Simulation summary

Crystal; Space group; Case; Functional; Remark; Result; lab value
tetragonal V2B; I4/mcm; -; HSE06; doubtful: it includes the strain energy of another functional's geometry; ΔEf -0.7 eV atom⁻¹; -
orthorhombic LiNaTa2O6; Amm2; -; HSE06@PBE; -; calculated bandgap energy 4.3 eV; -
tetragonal KAlTe2; P42/m; -; r2SCAN; -; calculated direct band gap 2.694 eV; -
Hg2ZnTe3; Immm; -; LDA; doubtful: it includes the strain energy of another functional's geometry; ΔEf -0.1 eV atom⁻¹; -
tetragonal copper(II) tantalate (CuTa2O6); P-421m; -; PBEsol; -; total magnetic moment per atom 0.1 μ_B/atom; -
orthorhombic B4N2PAs; Pmm2; -; SG4; -; "reflectance R at λ = 589 nm 32.30 %; refractive index at a wavelength of 589 nm 3.202; optical constant k at λ = 589 nm 1.124; refractive index at a wavelength of 193 nm 2.267; optical constant k at λ = 193 nm 0.792"; -
monoclinic C34H28N4; C2/m; under 6 GPa; r2SCAN+D3(BJ)-ATM; -; cell volume per atom 8 Å^3/atom; C34H28N4 (C2/m) at ambient pressure: volume 10.25 Å³/atom (296 K, diffraction)
tetragonal tungsten bronze K2LaNb5O15; P4/mbm; (001) plane strained biaxially by -3.6%, remaining dimensions unchanged; BEEF-vdW; -; "mh* (harmonic average over directions) 2.482 m0; strain energy 44.16 meV/atom; average in-plane stress (tensile positive) -14.52 GPa"; -
rhombohedral ordered GeS0.25Te0.75; R3m; -; WC; -; calculated direct band gap 0.258 eV; -
gamma′-tetracobalt nitride; -; -; SCAN; -; "mean density of states in a window of roughly ±0.2 eV centred on EF 0.977 states/eV per atom; spin polarisation near the Fermi level -78.51 %; maximum site-projected spin moment 2.051 μB"; Co4N (Pm-3m): ordered moment 1.75 μB (film, for Co, 17 K, polarised neutron reflectivity at 0.5 T)
4H-silicon; P63/mmc; -; optB88-vdW; -; cell volume per atom 20 Å^3/atom; Si (Fd-3m): volume 20.02 Å³/atom (diffraction)
tetragonal Nb2MoWO10; P-4m2; -; r2SCAN; -; cell volume per atom 14 Å^3/atom; -